First-principles data

SrLaAlSnO$_{6}$ (space group R3)
functional: a calculation of effective masses (r2SCAN on HSE06's structure, without spin-orbit coupling)
lowest hole effective mass in any crystal direction: 1.76 m₀
highest hole effective mass in any crystal direction: 1.76 m₀
splitting between the top two valence bands at the VBM: 0.85 eV
smallest vertical gap to the next band up among states near the conduction band edge: 0.65 eV
smallest separation ΔE$_{min}$ to the next band for near-edge hole states: 0.43 eV

RbGeIBr$_{2}$ (space group Pmc2$_{1}$)
functional: r2SCAN+rVV10
cell volume per atom: 36 Å³ per atom

Ni$_{2}$SbTe$_{2}$ (space group R-3m)
functional: r2SCAN+rVV10
cell volume per atom: 21 Å³ per atom
observed: Ni2SbTe2 (P63/mmc): volume = 20.63 Å³/atom (diffraction)

Rb$_{2}$ScOF$_{3}$ (space group Immm)
functional: DFT-r2SCAN
computed minimum vertical gap between the valence and conduction bands: 4.46 eV

palladium hydride (PdH) (space group R3m)
functional: DFT-r2SCAN
magnetic moment per atom: 0.0 μ_B/atom

LaSnI$_{5}$ (space group Cmcm)
functional: r2SCAN+rVV10
cell volume per atom: 44 Å³ per atom

Ba$_{15}$Be$_{4}$O$_{12}$Te$_{7}$ (space group P-3m1)
functional: DFT-r2SCAN
heat of formation: -2.6 eV per atom

Zr$_{2}$SnO$_{5}$ (space group P2$_{1}$/c)
functional: DFT-r2SCAN
cell volume per atom: 15 Å³ per atom

Li$_{2}$ScCuSb$_{2}$ (space group P3m1)
functional: DFT-r2SCAN
cell volume per atom: 19 Å³ per atom

RbTaO$_{2}$Cl$_{2}$ (space group P4/mmm), gap: HSE06, wavelength: 589, thickness: 500
functional: an independent-particle absorption spectrum (r2SCAN+rVV10, shifted to HSE06's gap)
computed absorption onset relative to the band gap: 1.10 eV
polarization anisotropy of the absorption onset: 0.44 eV
linear absorption coefficient at a wavelength of 589 nm: 0.00 per μm
photovoltaic efficiency limit for an absorber thickness of 500 nm: 0.0 %
optical constant n at 589 nm: 1.96
refractive-index anisotropy at 589 nm: 0.112

hexagonal yttrium oxysulphide (space group P-3m1)
functional: DFT-r2SCAN
theoretical density: 4.89 g cm⁻³
energy relative to competing phases: -105 meV/atom
cohesion energy: 6.89 eV per atom
observed: density = 4.9 g/cm³ (Tb-activated phosphor)

alpha-tin monoselenide
functional: DFT-r2SCAN
electron effective mass m*: 0.18 m₀

ZrICl$_{4}$ (space group C2/c)
functional: optB86b-vdW
theoretical density: 3.19 g cm⁻³
energy relative to competing phases: 30 meV/atom

Sr$_{2}$LuSbO$_{6}$ (space group Fm-3m)
functional: DFT-r2SCAN
computed band gap: 4.5 eV

lithium sodium sulfate (NaLiSO$_{4}$) (space group P31c)
functional: DFT-r2SCAN
magnetic moment per atom: 0.0 μ_B/atom

BaIn4 (space group I4/mmm)
functional: DFT-r2SCAN
frequency of the highest optical mode at q = 0 neglecting LO–TO splitting: 162 cm-1
lowest optical phonon frequency: -2 cm-1